Simulation summary

- YGaP2 (space group P3m1): PBEsol V/N 25 Å^3/atom
- wurtzite zinc selenide, biaxially strained by +2.4% in the (10-10) plane: PET-OMAD-S (machine-learned potential) V/N 23 Å^3/atom; vs measured: unstrained ZnSe (P63mc): volume = 22.39 Å³/atom (diffraction)
- tetragonal sodium niobate (space group P4/mbm, tetragonal), biaxially strained by +2% in the (110) plane: CHGNet 0.3.0 (machine-learned potential) V/N 13 Å^3/atom; vs measured: unstrained NaNbO3 (Pbcm): volume = 11.92 Å³/atom (diffraction)
- Al3 In1 N4 (space group Amm2, orthorhombic), Imm2 ordering: PBE V/N 12 Å^3/atom
- Zn3SSeTe (space group P3m1): PBEsol V/N 23 Å^3/atom
- Mo2 Nb1 S8 W1 (space group Pmm2, orthorhombic), uniaxial strain ε = +0.8% along [100]: rev-vdW-DF2 V/N 18 Å^3/atom
- Hf3 N4 Zr1 (space group Pm-3m, cubic): r2SCAN V/N 12 Å^3/atom
- Rb3Cl2Br (space group P-6m2), -1.2% uniaxial strain along [0001]: MACE-MPA-0 (machine-learned potential) V/N 38 Å^3/atom
- Gd2 Pt3 Si2 (space group Pbam, orthorhombic): PBE+U V/N 18 Å^3/atom
- c-zirconium(IV) nitride (space group I-43d, cubic): r2SCAN V/N 11 Å^3/atom; vs measured: volume = 10.94 Å³/atom (diffraction)
- Cl1 Cs1 O3 (space group R3m, rhombohedral), biaxially strained by +1.5% in the (11-20) plane: PET-OMat-S (machine-learned potential) V/N 22 Å^3/atom; vs measured: unstrained Cl1 Cs1 O3 (R3m): volume = 19.67 Å³/atom (298 K, diffraction)
- Mn3NiCu2Al6 (space group P2/m), at 4.5 GPa: SevenNet-0 (machine-learned potential) V/N 12 Å^3/atom
- AgInMo2O8 (space group I-4), at 10 GPa: CHGNet 0.3.0 (machine-learned potential) V/N 12 Å^3/atom
- Co1 Cu1 Ni1 (space group Imm2, orthorhombic): PET-OMat-S (machine-learned potential) V/N 11 Å^3/atom
- CrTi4NbN6 (space group P-3m1), +0.5% uniaxial strain along [0001]: PBEsol V/N 9 Å^3/atom
- D0a NbNi<sub>3</sub>: r2SCAN V/N 12 Å^3/atom; vs measured: volume = 12.44 Å³/atom (diffraction)
- Ni1 P4 Si3 (space group I-42m, tetragonal), biaxially strained by -0.75% in the (110) plane: PBEsol V/N 17 Å^3/atom; vs measured: unstrained Ni1 P4 Si3 (I-42m): volume = 17.22 Å³/atom (diffraction)
- Ge1 Mg2 O4 Sn1 (space group Cm, monoclinic): LDA V/N 12 Å^3/atom
- As1 Sb1 Zn3 (space group Pm-3m, cubic): SevenNet-0 (machine-learned potential) V/N 23 Å^3/atom
- LaCrSb3 (space group Pbcm): PBE V/N 26 Å^3/atom
- H1 K1 O6 P2 (space group R32, rhombohedral): PBE+D3(BJ) V/N 8 Å^3/atom
- Nb1 O8 Ta1 Y2 (space group C2, monoclinic), biaxially strained by -1.5% in the (100) plane: PBEsol V/N 12 Å^3/atom
- Pt1 Si3 W2 (space group Cm, monoclinic): PBEsol V/N 14 Å^3/atom
- Al1 As3 Ga2 (space group I-4m2, tetragonal), biaxially strained by +2% in the (001) plane: GFN1-xTB (tight binding) V/N 24 Å^3/atom
- Al6 Co1 Cu2 Mn3 (space group P4/mmm, tetragonal), pressure: 10 GPa: SevenNet-0 (machine-learned potential) V/N 12 Å^3/atom
- Mo1 S2 Te2 W1 (space group P3m1, trigonal), biaxially strained by +0.75% in the (0001) plane: PBE+D3(BJ) V/N 21 Å^3/atom
- Al3 Ir1 Ru4 Ti2 (space group P4mm, tetragonal), biaxially strained by -0.8% in the (001) plane: PBEsol V/N 13 Å^3/atom
- As1 Cr1 Cu1 Pd1 (space group I4<sub>1</sub>/amd, tetragonal): PBE V/N 15 Å^3/atom
- Cd3 S4 Zn1 (space group Cm, monoclinic): optB88-vdW V/N 25 Å^3/atom
- Ge1 Mo3 Ta3 Zn1 (space group R3, rhombohedral), uniaxial strain ε = +0.8% along [0001]: PET-OMAD-S (machine-learned potential) V/N 16 Å^3/atom
- Hf2SnGeO8 (space group Immm), -1.2% uniaxial strain along [100]: PBEsol V/N 12 Å^3/atom
- tetragonal BaC2 (space group I4/mmm): WC V/N 22 Å^3/atom